First-principles data

crystal; symmetry; system; functional; remark; result; measured
FeB-type TiSi; Pnma; Ta substituting for Ti, 12.5% Ta; DFT-LDA; doubtful: the average over energy may be far from the value at the Fermi level itself, and can even change the other way; DOS within ~0.4 eV of EF 0.430 states/eV per atom; -
Ga4AlP5; Imm2; (100) surface, 7.8 Å film; r2SCAN+D3(BJ); -; surface energy σ 1.10 J/m2; -
orthorhombic HfO₂(100) surface; #29; 5.3 Å slab; DFT (PBE); -; E_vac − E_VBM 7.25 eV; -
rhombohedral Zn₃TeO₆; #146; neutral Te vacancy defect, periodic cell with 40 atoms; DFT (r2SCAN); doubtful; max. atomic spin moment ms 0.744 μB; -
tetragonal Pt₃Te₂; #139; sheet, 4 layers thick; PBE+D3(BJ); -; "mean nearest-neighbor separation 2.647 Å; vertical height h between the lowest and highest atoms 29.82 Å; average interlayer distance d 8.212 Å"; -
D03 Fe₃Co; -; -; PET-OMat-S (machine-learned potential); -; E_f -0.04 eV/atom; -
hexagonal diamond Si; -; neutral O in an interstitial position, 36-atom host supercell, chemical potentials taken from the elemental phases; MACE-MPA-0 (machine-learned potential); -; formation energy -2.61 eV; -
alpha-quartz SiO₂(0001) surface; #152; 5.5 Å slab; SevenNet-l3i5+D3(BJ) (machine-learned potential); -; surface energy σ 2.43 J/m2; SiO2 (quartz, P3121): mean surface energy = 0.78 J/m² (powder)
CuH; P63mc; neutral Cu vacancy, 48-atom cell; DFT (PBEsol); -; "computed largest spacing between adjacent energy levels near the Fermi level 0.649 eV; computed electronic gap between occupied and empty levels 0.000 eV"; -
TaNbN2; Imm2; (100) surface, 8.9 Å film; DFT (PBE); -; DOS within ~0.2 eV of EF 0.499 states/eV per atom; -
PtPdGeSi; Pmc21; (010) surface, 6.1 Å film; DFT (PBEsol); -; work function Φ 4.38 eV; -
monoclinic Mo₃Se₅Te; #8; -; r2SCAN+D3(BJ); -; computed minimum vertical band gap 1.462 eV; -
fluorite-type Al2Cu; Fm-3m; -; EAM (force field); -; V/N 15.2 Å^3/atom; Al2Cu (I4/mcm): volume = 14.96 Å³/atom (diffraction)
bcc Fe(110) surface; -; 17.7 Å slab; DFT (r2SCAN); -; net magnetization 2.70 μ_B/atom; -
monoclinic InBN₂; #8; -; HSE06@PBE; -; computed energy band gap 1.34 eV; -
trigonal TaWS₃Te; #156; -; rev-vdW-DF2; doubtful; DOS within ~0.4 eV of EF 0.393 states/eV per atom; -
monoclinic In₄AlP₂As₃(100) surface; #5; 14.0 Å slab; SCAN; -; electron affinity χ 3.49 eV; -
6H-GeC; -; neutral C-on-Ge antisite (site 1 of 3), periodic cell with 36 atoms; DFT (PBE); -; "average outward displacement of the defect's nearest neighbors -0.320 Å; largest displacement of a host atom 0.322 Å"; -
tetragonal PdAu₂; #139; -; DFT (r2SCAN); -; Fermi-surface average of vF 8.788 10⁵ m/s; -
L10 NiPd; -; -; DFT (PBE); -; incompressibility 176 GPa; -
Ni2SiO4; Fd-3m; -; DFT (r2SCAN); doubtful: it includes the strain energy of another functional's geometry; E_f -1.99 eV/atom; formation enthalpy = -1390 kJ/mol (powder, 298.15 K)
gamma-Y₂Si₂O₇(010) surface; -; 5.4 Å slab; DFT (PBEsol); -; electron affinity χ 2.48 eV; -
SbAs; -; (11-20) film, ~10 Å thick, outermost Sb replaced by Bi; PBE+D3; -; computed energy band gap 0.00 eV; -
orthorhombic TaSiCSn; #25; -; optB86b-vdW; -; DOS within ~0.4 eV of EF 0.482 states/eV per atom; -
hexagonal LiAuSn; #194; -; PET-OMAD-S (machine-learned potential); -; V/N 18.8 Å^3/atom; volume = 19.01 Å³/atom (diffraction)
tetragonal BaCuRuAs₂; #119; Ba-site La, 1-in-5 replacement; DFT (PBE); doubtful: the average over energy may be far from the value at the Fermi level itself, and can even change the other way; DOS within ~0.4 eV of EF 0.785 states/eV per atom; -
cubic Al₄As₃P; #215; -; PET-OMat-S (machine-learned potential); -; incompressibility 71 GPa; -
trigonal SrZn₂AsSb(11-20) surface; #156; 6.5 Å slab; DFT (PBE); -; E_vac − E_VBM 3.82 eV; -
2H-SnS2; P-3m1; sheet, 2 layers; PBE0@PBE; -; electron affinity χ 4.65 eV; SnS2 (P-3m1): electron affinity = 4.16 eV (single crystal, 300 K, slight surface contamination, possible band bending, XPS and IPES)
triclinic Y₂TaNbO₈; #2; -; DFT (PBEsol); -; hole conductivity effective mass (directional harmonic mean) 3.734 m0; -
hexagonal PbS(10-10) surface; #186; 14.2 Å slab; PW91; -; computed minimum vertical band gap 0.624 eV; bulk PbS (rocksalt, Fm-3m): smallest direct gap = 0.41 eV (300 K, direct)
TiWAl2Sn2; Cc; -; DFT (PBEsol); -; V/N 19.5 Å^3/atom; -